## HgCo15C16O48 [R-3]
r²SCAN+U results
computed E_g: 3.11 eV

## MgTl2Se2 [R-3m]
r²SCAN+rVV10 results
net magnetic moment μ: 0.00 μ_B/atom

## Ce2Ru3Ir3B4 [P6/mmm]
r²SCAN results
net magnetic moment μ: 0.11 μ_B/atom

## Bi4Zn3Sb2 [P-1]
r²SCAN+rVV10 results
average volume per atom: 27.5 Å³/atom

## ScSbS3 [P21/m]
r²SCAN+rVV10 results
shear modulus G: 17 GPa
Young's modulus: 42 GPa

## red lead [P42/mbc]
r²SCAN+rVV10 results
formation energy per atom: -1.20 eV per atom
experiment: formation enthalpy = -718.6 kJ/mol (298 K, Kubaschewski thermochemical tables)

## BiScO2 [P63/mmc]
r²SCAN results
formation energy per atom: -2.54 eV per atom

## BiPt2La4 [Cmcm]
r²SCAN results
elongation of the equilibrium morphology: 1.02
flatness of the minimum-surface-energy crystal shape: 1.013
fractional area of the dominant set of symmetry-equivalent faces on the Wulff polyhedron: 42 %
weighted surface energy γ̄ (Wulff shape): 0.77 J/m^2
5 nm particle formation energy: -0.900 eV per atom
sphericity of the equilibrium crystal shape: 0.92